First-principles data

Crystal & Space group & System & Theory & Remark & Result & experiment \\
\hline
Na2YBiTe3Se & Pm, No. 6 & +2% biaxial strain in the (010) plane, other dimensions held & GGA-PBEsol & - & static εr 24 & - \\
SrAgPdSi2 & I-4m2, No. 119 & - & HSE06 & - & elastic tensor component C33 150.9 GPa; elastic tensor component C44 53.61 GPa; isotropic Poisson ratio (VRH) 0.287; longitudinal acoustic velocity (polycrystalline average) 4.925 km/s; transverse wave speed cT in a polycrystalline solid 2.693 km/s; θD from elastic constants 333.5 K & - \\
SrCaPt2Ge2Si4 & Amm2 & - & HISS & - & calculated VBM–CBM gap 0.0 eV & - \\
InGaS3 & Cmc21, No. 36 & - & r2SCAN+D3(BJ) & - & average volume per atom 22 Å³/atom & - \\
ordered Al0.5Ga0.5SF & Pm, No. 6 & - & HSE06+D3 & doubtful: two programs disagree under rVV10 & average Ga nearest-neighbor distance 1.762 Å & - \\
Ti4MoAl3 & P4/mmm & - & SevenNet-l3i5 (machine-learned potential) & - & elastic tensor component C44 52.73 GPa; isotropic Poisson ratio (VRH) 0.424 & - \\
IrSi2 & Cmce & - & r²SCAN & - & average volume per atom 15 Å³/atom & - \\
CaSO4 & I41/amd & - & PET-OMAD-S (machine-learned potential) & without LO-TO splitting & highest Γ-point phonon frequency 1118 1/cm & CaSO4 (Cmcm): highest zone-centre phonon 1160 cm⁻¹ (Raman) \\